First-principles data

According to PBEsol, TaSi3C2Ge2 in Cmm2 (at 5 GPa) has a volume of 14.6 Å³/atom.
According to PBE, GaAuS3 in C2/c has a computed smallest direct gap of 0.494 eV.
According to PET-OMAD-S (machine-learned potential), B2 AlSc (fixed ScPt cell) has a bulk modulus of 101 GPa.
According to PBEsol, cubic Cu in Fm3̄m, #225 ([110] axis strained uniaxially by -0.8%) has a density of 9.365 g/cm³, a mean distance to the nearest neighbour of 2.499 Å, a shortest distance from Cu to its first shell of neighbours of 2.499 Å, a longest distance from Cu to its first shell of neighbours of 2.521 Å and a mean transverse strain of 0.254 %. When unstrained Cu (fcc, Fm-3m) is measured, the density is 8.94 g/cm³.
At the PBEsol level, hexagonal Ga₂Ca in P6/mmm, #191 (P3̄m1 starting geometry) shows an energy of formation of -0.51 eV/atom. In the lab, Ga2Ca (P63/mmc) shows a formation enthalpy of -116 kJ/mol (give or take 0.05, at 298 K, by liquid-gallium solution calorimetry).
At the GFN1-xTB (tight binding) level, monoclinic ordered Sn₀.₀₆₂₅Ge₀.₁₈₇₅Si₀.₇₅ in Cm, #8 (+2.4% isotropic strain within the (100) plane) shows a computed band gap of 0.17 eV.
According to PET-OMat-S (machine-learned potential), FeTaO4 in P21/c has a shear modulus (Hill average) of 64.68 GPa, a Young's modulus (Hill average) of 174.5 GPa, a Poisson's ratio (Hill average) of 0.349, a longitudinal speed of sound in a polycrystal of 6.207 km/s, a transverse speed of sound in a polycrystal of 2.992 km/s and an elastic Debye temperature of 443.3 K.
According to PBE, monoclinic ordered GaP₀.₅As₀.₂₅Sb₀.₂₅ in Pm, #6 has a lowest optical phonon at the zone centre (negative if imaginary) of 47.35 cm⁻¹.
According to PET-MAD-S 1.6 (machine-learned potential), monoclinic ordered BiSbSe₀.₅Te₂.₅ in Cm, #8 (remark: doubtful: it includes the strain energy of another functional's geometry) has an energy of formation of -0.14 eV/atom.
According to LDA, trigonal Nb₂W in P3̄m1, #164 (remark: without LO-TO splitting) has a top optical phonon of 226 cm-1.
According to GFN1-xTB (tight binding), tetragonal Ti₄CN in I4̄m2, #119 (-1% isotropic strain within the (001) plane) has a volume of 12.4 Å³/atom.
At the PET-MAD-S 1.6 (machine-learned potential) level, matlockite-type BaFI in P4/nmm (-0.75% uniaxial strain along [110]) shows an energy relative to the unstrained cell of 0.182 meV/atom and a uniaxial stress, positive in tension of -0.288 GPa.
At the revPBE level, tetragonal Fe₂CaS₄ in I4₁/amd, #141 (at 9 GPa) shows a net moment of 0.00 μB/atom.
According to HSE06@PBE, AlSb in F-43m has a computed band gap of 1.78 eV. As measured, it has a band gap of 1.58 eV (indirect).
At the PBE level, trigonal CuAl in P3m1, #156 shows a density of states within about 0.2 eV of the Fermi level of 0.322 states/eV per atom, a Drude plasma energy (mean over directions) of 5.737 eV, a Drude plasma energy (in the basal plane) of 5.692 eV, a Drude plasma energy (along c) of 5.825 eV, a resistivity times mean free path, ρλ (mean over directions) of 13.25 10⁻¹⁶ Ω m² and a resistivity times mean free path, ρλ (in the basal plane) of 12.51 10⁻¹⁶ Ω m².
At the r2SCAN level, trigonal W₂C in P3̄1m, #162 (+1.5% isotropic strain within the (0001) plane) shows a strain normal to the (0001) plane of -1.499 %.